DFT results

Li2PbPBi [P4mm] was studied in DFT (PBEsol), where its mass per unit volume equals 6.439 g/cm3 and its mean NN distance equals 2.659 Å.
Pd5Ge2Si3 [C2/m] was studied in DFT (PBEsol), where its minimum first-shell distance around Pd equals 2.359 Å and its maximum distance from Pd to its first-shell neighbors equals 2.938 Å.
Within PET-OMat-S (machine-learned potential), AlGa2P2Sb [P3m1] is found to have a formation energy per atom of -0.31 eV atom⁻¹.
Within DFT (PBEsol), TiMg2GeO6 [R3] ((0001) plane strained biaxially by +0.5%) is found to have a hole effective mass m_h* harmonically averaged over directions of 1.562 m₀, a ΔE vs. the undeformed cell of 0.533 meV/atom and an average of the two in-plane principal stresses (tension taken as positive) of 2.048 GPa.
Si2GeO6 [C2] was studied in r2SCAN meta-GGA, where its cell length a equals 8.650 Å, its unit cell dimension b equals 4.903 Å, its unit-cell parameter c equals 5.496 Å, its mass per unit volume equals 3.203 g/cm3, its mean NN distance equals 1.631 Å and its conventional-cell β equals 90.58 degrees.
Within DFT (PBEsol), a sheet of Sb4S3SeTe2 (+2% uniaxial strain along a shortest lattice vector) is found to have an in-plane transverse strain of -0.564 %.
In experiments on unstrained PdGe (Pnma), the volume is 15.75 Å³/atom (diffraction). Within DFT (PBE), MnP-type PdGe (uniaxially strained by -0.5% along [100]) is found to have an average volume per atom of 16.5 Å3/atom.
InAl3N4 [Pm-3m] was studied in DFT (PBE), where its formation energy per atom equals -0.60 eV atom⁻¹.
Within LAK, Mg5S4Se [R3m] is found to have a hole effective mass m_h* harmonically averaged over directions of 0.787 m₀.
Within DFT (PBEsol), AlIn2YO6 [R3] (lattice fixed to that of ScIn2AlO6) (remark: doubtful) is found to have a hole effective mass m_h* harmonically averaged over directions of 3.239 m₀.
Within r2SCAN meta-GGA, Nb5TaTiN7 [I4mm] (shear strain of +3.6% between the [001] and [100] directions) is found to have a DOS near E_F (about ±0.4 eV) of 0.432 states/eV per atom.
VTiBa2O6 [P4/mmm] (uniaxially strained by +1% along [001]) was studied in r2SCAN meta-GGA, where its magnetization M equals 0.10 μB per atom.
Within r2SCAN meta-GGA, Ga2In4As3Sb3 [Amm2] (shear strain of +6.75% between the [100] and [010] directions) is found to have a DOS near E_F (about ±0.4 eV) of 0.288 states/eV per atom.
Experimentally, unstrained MnO (NaCl type, rhombohedrally distorted, R-3m) has an ordered moment of 4.7 μB (for Mn). Within DFT (PBE), MnO [R-3m] (uniaxially strained by +2% along [11-20]) is found to have a hole effective mass m_h* harmonically averaged over directions of 0.752 m₀ and a largest atomic spin magnetic moment of 4.629 Bohr magnetons.
AlGa2As3 [Imm2] ((001) plane strained biaxially by -1%) was studied in PBEsol+D3(BJ), where its hole effective mass m_h* harmonically averaged over directions equals 0.146 m₀, its ΔE vs. the undeformed cell equals 1.637 meV/atom and its average of the two in-plane principal stresses (tension taken as positive) equals -1.173 GPa.
ZnSiN2 [R-3m] was studied in MACE-MPA-0 (machine-learned potential), where its formation energy per atom equals -0.34 eV atom⁻¹.